DFT results

Ti3GaN in #63 / DFT (r2SCAN) / V/N 14 Å³ per atom
Zn2Cd6S7Se in #156 / DFT (r2SCAN) / V/N 24 Å³ per atom
CeNi in Pm-3m / OFR2 / V/N 19 Å³ per atom
Gd2CN2O2 in #164, -0.8% biaxial strain in the (0001) plane / DFT (r2SCAN) / V/N 14 Å³ per atom
FePt6Cu in #139 / EAM (force field) / V/N 14 Å³ per atom
chalcopyrite AgInSe2 in I-42d, +2.4% uniaxial strain along [001] / DFT (r2SCAN) / V/N 28 Å³ per atom; vs experiment: unstrained AgInSe2 (I-42d): volume = 27.00 Å³/atom (diffraction)
TiV4W in #216 / DFT (r2SCAN) / V/N 14 Å³ per atom
YNbGe in #139 / DFT (r2SCAN) / V/N 21 Å³ per atom